| Crystal | Symmetry | System | Theory | Remark | Electron affinity [eV] | observed |
|---|---|---|---|---|---|---|
| 2H-PbI2 | P-3m1 | sheet, 3 layers | PBE+D3(BJ) | - | 3.84 | - |
| PbF2(001) | P41212 | 8.0 Å film | optB86b-vdW | - | 2.10 | - |
| Hf2SSe2Te | - | 2D sheet | HSEsol | - | 4.77 | - |
| 1T-PtSe2 | - | 2D sheet, 2 layers | DFT-LDA | - | 4.97 | - |
| rock-salt MgSe(001) | Fm-3m | 5.4 Å film | SCAN | - | 2.79 | - |
| Ge2CO2 | I-4m2 | 2D sheet, 1 layer | PBE+D3(BJ) | - | 5.79 | - |
| Bi3SbTe6 | Pm | 2D sheet, 2 layers | HSE06 hybrid DFT | - | 4.31 | - |
| InGaSb2(11-20) | P3m1 | 9.1 Å film | DFT (PBE) | - | 3.83 | - |
| NbSiC2(11-20) | P63mc | 6.4 Å film | r2SCAN meta-GGA | - | 3.55 | - |
| cuprite (Cu2O) | - | (111)-oriented surface, 7.5 Å film | HSE03 | - | 4.05 | Cu2O (cuprite, Pn-3m): electron affinity 3.2 eV |
| Sb2S3 | - | sheet | DFT-LDA | - | 4.45 | - |
| ZnBi(001) | Pbca | 4.2 Å film | DFT (PBE) | - | 3.36 | - |
| 1T-HfSe2 | P-3m1 | sheet, 4 layers | PBE+D3(BJ) | - | 5.08 | - |
| GaAl2P3 | P3m1 | (11-20) surface, 5.8 Å film | optB88-vdW | - | 5.19 | - |
| scheelite SrWO4 | I41/a | (001) surface, 8.9 Å film | r2SCAN meta-GGA | - | 2.74 | - |
| CdZnO2(11-20) | P3m1 | 3.4 Å film | DFT (PBE) | - | 4.41 | - |
| Cs3BrI2(110) | P4/mmm | 12.5 Å film | HSE06@PBE | - | 1.15 | - |
| SnGeC2 | - | sheet | HSE06 hybrid DFT | - | 2.50 | - |
| CdSn5O6 | Pm | sheet, 2 layers | DFT-LDA | doubtful | 3.73 | - |
| Sn3S2Se4 | C2/m | sheet, 2 layers | r²SCAN+D3(BJ) | - | 5.24 | - |
| Ge2BiSbTe5(010) | Cm | 9.3 Å film | DFT (PBE) | - | 4.50 | - |
| HfS2 | - | sheet | r2SCAN meta-GGA | - | 5.81 | - |
| Bi3SbSeTe5 | Cm | sheet, 2 layers | optB88-vdW | doubtful | 4.38 | - |
| W2Se3Te | C2/m | 2D sheet, 1 layer | DFT-LDA | doubtful | 3.90 | - |